Compound; Symmetry; Case; Method; Remark; Result; measured
NbWFe2Co8; P-4m2; +1.5% biaxial strain parallel to (100); r²SCAN; -; net moment 1.37 μB/atom; -
NaBaP; F-43m; -; r²SCAN; doubtful; hole mass (harmonic mean over directions) 1.454 m_e; -
Pb6CdSnS8; P2/m; -; HSEsol; -; calculated band gap 0.42 eV; -
CrTi2Te4; C2/m; spins parallel; HSE06; -; calculated band gap 0.00 eV; -
Fe2Co3Ga; P-3m1; -; LDA; -; "density of states within about 0.4 eV of the Fermi level 0.849 states/eV per atom; spin polarisation near the Fermi level -51.34 %; largest spin moment on one atom 2.600 μB"; -
La3Rh4Ga4; Immm; -; PET-OMAD-S (machine-learned potential); doubtful: it relaxed to a cell whose proportions differ from the given one's by over 8%; energy of formation -0.77 eV/atom; -
VW2AlC2; P6_3/mmc; -; PBEsol+DMFT; -; "largest lasting moment of a d shell in the paramagnet 0.207 μB; largest instantaneous moment of a d shell 1.749 μB; mass enhancement of the quasiparticles 1.109"; -
Y3LuS4Te2; P-1; ordering with P-1 symmetry, 36% of pairs unlike; HSE06; -; calculated band gap 2.58 eV; -
silver aluminium selenide (AgAlSe2); P-4m2; +1.5% biaxial strain parallel to (001); r²SCAN+D3(BJ); -; calculated band gap 1.27 eV; unstrained AgAlSe2 (I-42d): band gap 2.7 eV (powder, diffuse reflectance)
RbKC2O2; Cmcm; +1.5% uniaxial strain along [010]; HSE06; doubtful; hole mass (harmonic mean over directions) 2.767 m_e; -
Ca3MgC4N8; R-3m; -; LDA; -; hole mass (harmonic mean over directions) 0.836 m_e; -
Ca2CrP3; P-1; -1% biaxial strain in the (001) plane; r²SCAN; -; "density of states within about 0.4 eV of the Fermi level 0.387 states/eV per atom; energy relative to the unstrained cell 1.065 meV/atom; mean in-plane stress, positive in tension -0.832 GPa"; -
hydrogen bromide (HBr); Fm-3m; -; MS2; -; "density of states within about 0.2 eV of the Fermi level 0.415 states/eV per atom; mean Fermi velocity 3.770 10⁵ m/s"; -
WPdNi2Ge2; P4mm; -; HSE06; -; density of states within about 0.2 eV of the Fermi level 0.443 states/eV per atom; -
SnPbGe2; Cc; -; r²SCAN; -; "density of states within about 0.4 eV of the Fermi level 0.097 states/eV per atom; energy relative to the Pmc21 order 1.758 meV/atom"; -
Cu2SiSe3; Cc; +3% biaxial strain parallel to (100); HSE06; -; "onset of strong absorption (10 per μm) 1.737 eV; reflectance at 589 nm 30.95 %; refractive index at 589 nm 3.234; extinction coefficient at 589 nm 0.898; refractive index at 193 nm 2.413; extinction coefficient at 193 nm 1.394"; -